Simulation summary

monoclinic InGaO$_2$Cl$_2$ (space group P2/c, no. 13) was studied in r2SCAN+rVV10, where its electron DOS mass equals 0.35 m0, its smallest principal value of the conduction-band effective mass tensor equals 0.30 m0, its electron effective mass in the heaviest direction equals 0.44 m0, its vertical energy gap from the conduction band edge to the next band up equals 2.10 eV, its m*$_{DOS}$,h equals 7.81 m0 and its m$_h$* along the lightest direction equals 0.97 m0.
Within r2SCAN, tetragonal Hf$_2$Ge (space group I4/mcm, no. 140) is found to have a density ρ of 12.39 g/cm^3, an energy relative to competing phases of -56 meV/atom, an atomisation energy per atom of 6.25 eV per atom and a D(E$_F$) of 0.37 per eV per atom.
tetragonal TlAl$_4$As$_3$S$_2$ (space group I4$_1$md, no. 109) was studied in r2SCAN+rVV10, where its ΔE$_f$ equals -0.70 eV per atom.
The (111) surface of half-Heusler MgPdSb (space group F-43m) was studied in r2SCAN, where its surface energy γ equals 0.90 J/m2.
monoclinic SrCa(O$_2$)$_2$ (space group C2, no. 5) was studied in r2SCAN, where its volume equals 13.5 Å³ per atom.
the (111) facet of Ni at T = 150 °C was studied in VASP (RPBE), where its minimum exchange energy with the second layer equals 0.00 eV, its adsorption energy (ΔE$_{ads}$) for CO equals -1.50 eV, its C–O stretch frequency of on-top CO equals 2046 cm⁻¹ and its θ(CO) equals 0.50 ML.
hexagonal AgNbS$_2$ (space group P6$_3$/mmc, no. 194) was studied in r2SCAN+rVV10, where its magnetic moment per atom equals 0.00 μB/atom.
BN: monolayer hexagonal BN with 1 C, 1 O and 1 H added, and 1 B and 2 N removed, structure 429fde was studied in our DFT code (PBEsol), where its energy relative to the initial configuration equals -2.69 eV.
The (0 0 1) facet of tetragonal CsLiPt$_3$Ga$_4$ (space group P4/mmm, no. 123) was studied in PBE, where its surface energy γ equals 0.22 J/m2.
Within r2SCAN+D4, B2S2O9 (space group C2) is found to have a density ρ of 2.77 g/cm^3 and an energy relative to competing phases of -57 meV/atom.
Within the free ion's multiplets, cubic NpAl$_2$ (space group Fd$\bar{3}$m, no. 227) is found to have a free-ion μ$_{eff}$ of the f ion at 300 K of 2.9 μ_B.
When Ni2ZrSn (Fm-3m) is measured, the volume is 15.45 Å³/atom (diffraction). cubic Ni$_2$ZrSn (space group Fm$\bar{3}$m, no. 225) was studied in PBE, where its volume equals 15.7 Å³ per atom.
Within PBE, cubic NiRhAl$_2$ (space group Fm$\bar{3}$m, no. 225) is found to have a density ρ of 6.91 g/cm^3, an energy relative to competing phases of 52 meV/atom, an atomisation energy per atom of 5.15 eV per atom and a D(E$_F$) of 0.63 per eV per atom.
The (0001) facet of rhombohedral MgSO$_3$ (space group R$\bar{3}$, no. 148) was studied in HSE06, with the vacuum from r2SCAN+rVV10, where its HSE06-calculated ionization energy (IE) equals 7.07 eV and its hybrid-functional (HSE06) electron affinity at the most stable facet equals 0.91 eV.
Within r2SCAN, the (001) surface of Li2Ba2Ta3O10 (space group I4/mmm) (another cut) is found to have a surface energy γ of 1.20 J/m2.
The (3 3 1) facet of cubic Hf$_2$RePd (space group Fm$\bar{3}$m, no. 225) was studied in r2SCAN+rVV10, where its surface energy γ equals 2.55 J/m2.